DFT-LDA run on ordered Sr0.5Ca0.5RuO3 (I-42m), -2% [100] uniaxial strain finished: volume = 11.2 Å³ per atom
GGA-PBEsol run on Fe2GaN3 (Imm2), +1.2% biaxial strain in the (100) plane finished: density of states within about 0.2 eV of the Fermi level = 0.612 states/eV per atom, energy relative to the unstrained cell = 3.275 meV/atom, mean in-plane stress, positive in tension = 4.199 GPa
GGA-PBEsol run on Ti3Nb2N5 (I4/mmm) finished: density of states within about 0.2 eV of the Fermi level = 0.433 states/eV per atom
r²SCAN run on Pt2SnLa (P4/mmm) finished: elastic constant C33 = 146.6 GPa, elastic constant C44 = 13.96 GPa, Poisson's ratio (Hill average) = 0.409, longitudinal speed of sound in a polycrystal = 3.361 km/s, transverse speed of sound in a polycrystal = 1.317 km/s, elastic Debye temperature = 159.9 K
GGA-PBEsol run on LaCsTe2 (R-3m) finished: mean electron mass = 0.50 electron masses
PBE+U run on MgCoMo2O8 (C2/m) finished: volume = 13.8 Å³ per atom
HSE run on InCuC2O6 (R-3), under 1.5 GPa pressure finished: calculated band gap = 2.09 eV
DFT-LDA run on BN (P-6m2), under 4 GPa pressure finished: volume = 8.0 Å³ per atom [measured: BN (F-43m) at ambient pressure: volume 5.91 Å³/atom (diffraction)]
GGA-PBEsol run on Li2CuTi (P4/mmm), at 16 GPa finished: calculated band gap = 0.00 eV
revPBE run on CuIrTi6 (Pm-3) finished: density of states within about 0.2 eV of the Fermi level = 1.340 states/eV per atom
SevenNet-l3i5 (machine-learned potential) run on AlNb4Te8 (F-43m) finished: energy of formation = -0.47 eV per atom
HSE run on ordered Cd0.4Zn0.6S0.8Se0.2 (R3m) finished: calculated band gap = 2.41 eV